DFT results

| crystal | symmetry | case | functional | remark | result | experiment |
|---|---|---|---|---|---|---|
| LaCeBr6 (lanthanum cerium bromide) | P-6 | under uniaxial strain of +3% in the [0001] direction, other dimensions fixed | PBE+D3 | - | highest spin magnetic moment among all atomic sites 0.961 Bohr magnetons | - |
| baddeleyite-type NbNO | - | +1.5% (001) biaxial strain | PBEsol | - | longest Nb bond length in the first coordination shell 2.202 Å; strain perpendicular to the (001) plane -1.097 % | - |
| wurtzite beryllium selenide | P6_3mc | +3% (0001) biaxial strain | GFN1-xTB (tight binding) | - | average volume per atom 18.0 A^3/atom | - |
| W3MoO12 | Amm2 | +2.4% uniaxial strain along [010], other dimensions held | PBE | - | E(ε) − E(0) 7.402 meV atom⁻¹; axial stress under uniaxial loading (tensile positive) 7.144 GPa | - |
| SnSi4C5 | P3m1 | +4.5% [11-20] uniaxial strain | PBE+D3(BJ) | - | directional harmonic mean hole mass ⟨1/mh*⟩⁻¹ 0.606 m0; E(ε) − E(0) 26.40 meV atom⁻¹; axial stress under uniaxial loading (tensile positive) 15.96 GPa | - |
| osmium monosilicide (OsSi) | P2_13 | at the lattice parameters of FeSi | PBE | - | lowest Γ-point phonon frequency excluding acoustic modes (imaginary reported as negative) 161.8 1/cm | - |
| NaYMn2O6 (sodium yttrium manganese oxide) | Pmn2_1 | - | PBE+U | - | ΔHf -2.39 eV/atom | - |
| Sr2TiSnO6 (strontium titanium tin oxide) | P4/mbm | - | SCAN | doubtful: it includes the strain energy of another functional's geometry | ΔE relative to the I4/m configuration -2.298 meV atom⁻¹ | - |
| Al4NP2As | R3m | - | PET-MAD-S 1.6 (machine-learned potential) | - | ΔHf -0.64 eV/atom | - |
| Ta3W2C5 (tantalum tungsten carbide) | C2/m | - | rev-vdW-DF2 | - | density of states within about 0.2 eV of the Fermi energy 0.361 states/eV per atom | - |
| Eu5Ta4O15 (europium tantalum oxide) | P-3m1 | - | PBE+U | - | magnetic moment per atom 1.46 μ_B/atom | - |
| Mn-Fe-Pt compound MnFePt | Fmm2 | -1.5% [001] uniaxial strain | PBE | doubtful: the cell may not be fully relaxed | average volume per atom 13.0 A^3/atom | - |
| Pd-Fe compound PdFe | P-6m2 | - | revPBE | - | density of states within about 0.2 eV of the Fermi energy 0.913 states/eV per atom; average Fermi velocity 3.499 10⁵ m/s; spin polarisation of the electronic states near the Fermi level -71.12 %; highest spin magnetic moment among all atomic sites 2.879 Bohr magnetons | PdFe (CuAu (L1_0) type, ordered, P4/mmm): ordered moment = 2.9 μB (for Fe, extrapolated to 0 K, neutron diffraction and magnetization) |
| GeSi2N4 | Pm | +1.2% (001) biaxial strain | PBEsol | - | effective mass of electrons 0.40 m0 | - |
| Ba2CdTeS6 | I4/m | external pressure of 4.5 GPa | PBEsol | - | average volume per atom 23.8 A^3/atom | - |
| PtSSe | P-6m2 | - | PBE+D3(BJ) | - | volumetric mass density 9.063 g cm⁻³; ⟨dNN⟩ 2.504 Å; unit-cell parameter a 3.484 Å; c 10.67 Å; mean bond length between the Pt site and its 6 nearest neighbours 2.504 Å | - |
| hcp technetium | P6_3/mmc | +1.2% [1-100] uniaxial strain | PBEsol | - | unit-cell parameter a 2.744 Å; c 4.344 Å; volumetric mass density 11.58 g cm⁻³; ⟨dNN⟩ 2.679 Å; shortest Tc nearest-neighbour distance 2.679 Å; longest Tc bond length in the first coordination shell 2.744 Å | unstrained Tc (P63/mmc): density = 11.46 g/cm³ (293 K, macroscopic); unstrained Tc (hexagonal, P63/mmc): a = 2.74, c = 4.39 Å |
| Fe-Co compound FeCo3 | Pm-3m | - | PBE | - | average volume per atom 11.1 A^3/atom | - |
| Hf4CN3 | Cmmm | -1.5% [100] uniaxial strain | PBEsol | - | longest Hf bond length in the first coordination shell 2.281 Å; ⟨ε⊥⟩ 0.359 % | - |
| T′-La2CuO4 | I4/mmm | at 2 GPa | PBE | doubtful | density of states within about 0.2 eV of the Fermi energy 0.117 states/eV per atom | - |
| lanthanum manganite (LaMnO3) | Pm-3m | external pressure of 3 GPa | LDA | - | density of states within about 0.2 eV of the Fermi energy 0.259 states/eV per atom; spin polarisation of the electronic states near the Fermi level -28.21 %; highest spin magnetic moment among all atomic sites 3.013 Bohr magnetons | LaMnO3 (Pnma) at ambient pressure: ordered moment = 3.7 μB (for Mn) |
| L10 PtHg | - | - | PBE | - | average volume per atom 18.1 A^3/atom | volume = 16.88 Å³/atom (diffraction) |
| Ga2TeSe | P-3m1 | +3.6% (0001) biaxial strain | PBE+D3(BJ) | - | lowest Γ-point phonon frequency excluding acoustic modes (imaginary reported as negative) 12.79 1/cm | - |
| TaTiMoP3 (tantalum titanium molybdenum phosphide) | P3m1 | - | revPBE | doubtful: it includes the strain energy of another functional's geometry | ΔHf -0.86 eV/atom | - |